Computed values

| compound | space group | case | theory | volume [A^3/atom] | experiment |
|---|---|---|---|---|---|
| Ni4RhTi | No. 216 | - | SOGGA | 11.5 | - |
| ordered IrCoSi0.5Ge0.5 | No. 129 | superlattice with 2/2 periodicity | r2SCAN | 12.9 | - |
| ordered RuPSe0.5S0.5 | No. 7 | superlattice with 2/2 periodicity | HSE06 | 15.3 | - |
| AgCd4 | No. 87 | - | PET-MAD-S 1.6 (machine-learned potential) | 20.1 | - |
| CdI2-type vanadium ditelluride | - | - | BEEF-vdW | 27.3 | VTe2 (C2/m): volume = 24.47 Å³/atom (diffraction) |
| Ga4ScHf | No. 47 | superlattice with 1/1 periodicity | r2SCAN | 17.1 | - |
| ordered ScCu2Al1.5Ga1.5 | No. 191 | superlattice with 1/1 periodicity | PBEsol | 15.3 | - |
| SnCo4U | No. 216 | - | PBEsol | 13.4 | - |
| wurtzite CdTe | P63mc | - | HSE12 | 35.1 | CdTe (F-43m): volume = 34.01 Å³/atom (diffraction) |
| WRh2 | Cmcm | - | SevenNet-0 (machine-learned potential) | 14.7 | - |
| AlZn2La4 | No. 166 | - | r2SCAN | 28.9 | - |
| VWO4 | P21/m | 4 + 4 superlattice | PBEsol | 11.0 | - |
| TaSi2 | Fddd | - | SOGGA | 14.2 | TaSi2 (P6422): volume = 14.47 Å³/atom (diffraction) |
| Ir2SnGe | P-3m1 | 2 + 2 superlattice | PBEsol | 17.7 | - |
| AlZn2Ca4 | No. 166 | - | PET-OMat-S (machine-learned potential) | 28.5 | - |
| GaKOS | No. 25 | - | r2SCAN | 20.5 | - |